{"formula": "Y2CoNi3Si4", "sg": "P-4m2, tetragonal", "case": "(100) in-plane biaxial strain of +0.5%", "xc": "PBEsol", "magnetization M [μB/atom]": 0.05}
{"formula": "Co4Cu3", "sg": "I4/mmm, tetragonal", "xc": "HSE06", "remark": "doubtful: the run may have ended in a false, metastable or unconverged electronic or spin state", "mean density of states in a window of roughly ±0.2 eV centred on EF [states/eV per atom]": 0.403, "spin polarization P close to the Fermi level [%]": -54.84, "maximum local spin moment [Bohr magnetons]": 1.987}
{"formula": "HfSiS", "sg": "P4/nmm, tetragonal", "xc": "PET-MAD-S 1.6 (machine-learned potential)", "single-crystal elastic constant C44 [GPa]": 93.27, "isotropic Poisson ratio (VRH)": 0.228, "polycrystalline longitudinal sound velocity [km s⁻¹]": 5.662, "transverse wave speed cT in a polycrystalline solid [km s⁻¹]": 3.361, "Debye temperature derived from elastic moduli [K]": 434.7}
{"formula": "Ba10N4SeS3", "sg": "P1, triclinic", "xc": "HSE06", "Debye temperature derived from elastic moduli [K]": 182.4}
{"formula": "LaNiNb2O7I", "sg": "P4/mmm, tetragonal", "xc": "MACE-MPA-0 (machine-learned potential)", "remark": "without LO-TO splitting", "highest Γ-point phonon frequency [cm⁻¹]": 959}
{"formula": "Zr2N2Te", "sg": "Immm, orthorhombic", "case": "(001) plane strained biaxially by +3%, remaining dimensions unchanged", "xc": "HSE06", "calculated energy gap [eV]": 0.78}
{"formula": "Ga3Al2N3P2", "sg": "Cm", "xc": "PBEsol", "V/N [Å³/atom]": 14.1}
{"formula": "Ag2CdSiS4", "sg": "I-42m, tetragonal", "xc": "LC-ωPBE", "calculated energy gap [eV]": 7.18, "measured": "Ag2CdSiS4 (Pmn21): band gap 2.56 eV (powder, diffuse reflectance)"}
{"formula": "Cd5Zn2Se7", "sg": "R3m, rhombohedral", "case": "(0001) in-plane biaxial strain of +0.5%", "xc": "optPBE-vdW", "calculated energy gap [eV]": 0.54}
{"formula": "RbCuMnTe2", "sg": "I-4m2, tetragonal", "xc": "WC", "maximum local spin moment [Bohr magnetons]": 4.019}
{"formula": "ZrPdGe", "sg": "P-6m2, hexagonal", "xc": "LDA", "remark": "doubtful: it includes the strain energy of another functional's geometry", "E_form [eV atom⁻¹]": -0.88}
{"formula": "Al3Te2Se2", "sg": "C2/m, monoclinic", "xc": "r2SCAN", "V/N [Å³/atom]": 23.7}
{"formula": "InMn2Rh3", "sg": "P4/mmm, tetragonal", "xc": "LAK", "magnetization M [μB/atom]": 1.54}
{"formula": "CrFeIr2", "sg": "Pmmm", "case": "+2% biaxial strain in the (001) plane", "xc": "HISS", "calculated energy gap [eV]": 0.00}
{"formula": "SrCu3InS4", "sg": "Ama2, orthorhombic", "xc": "AM05", "electron band mass [m_e]": 0.20}
{"formula": "SbS2", "sg": "C2/m, monoclinic", "xc": "rev-vdW-DF2", "electron band mass [m_e]": 0.25}